rhombohedral Sb (R-3m), -1% biaxial strain in the (0001) plane
functional: LDA
volume: 29.4 Å³ per atom
expt.: unstrained Sb (R-3m): volume 29.99 Å³/atom (78 K, diffraction)

CdIn2Se4 (P-42m), -0.5% biaxial strain in the (001) plane
functional: r²SCAN
volume: 29.2 Å³ per atom

ordered W$_{0.75}$Mo$_{0.25}$S$_2$ (Imm2, #44), uniaxially strained by +1% along [100]
functional: MACE-MPA-0+D3(BJ) (machine-learned potential)
volume: 18.1 Å³ per atom

SrCaHfBiO$_6$ (F$\bar{4}$3m, #216)
functional: PET-OMat-S (machine-learned potential)
volume: 15.3 Å³ per atom

Ti$_7$C$_3$N$_4$ (I4mm, #107), (001) in-plane biaxial strain of +3%
functional: PET-OMat-S (machine-learned potential)
volume: 10.3 Å³ per atom

SiTi (Fm$\bar{3}$m, #225), (001) in-plane biaxial strain of -0.5%
functional: PET-MAD-S 1.6 (machine-learned potential)
volume: 16.0 Å³ per atom

TmFe9Cu2 (R-3m)
functional: PBE
volume: 13.0 Å³ per atom

ordered Cd$_{0.5}$Zn$_{0.5}$S$_{0.75}$Se$_{0.25}$ (P3m1, #156), uniaxially strained by +3.6% along [1$\bar{1}$00]
functional: PBE+D3(BJ)
volume: 23.0 Å³ per atom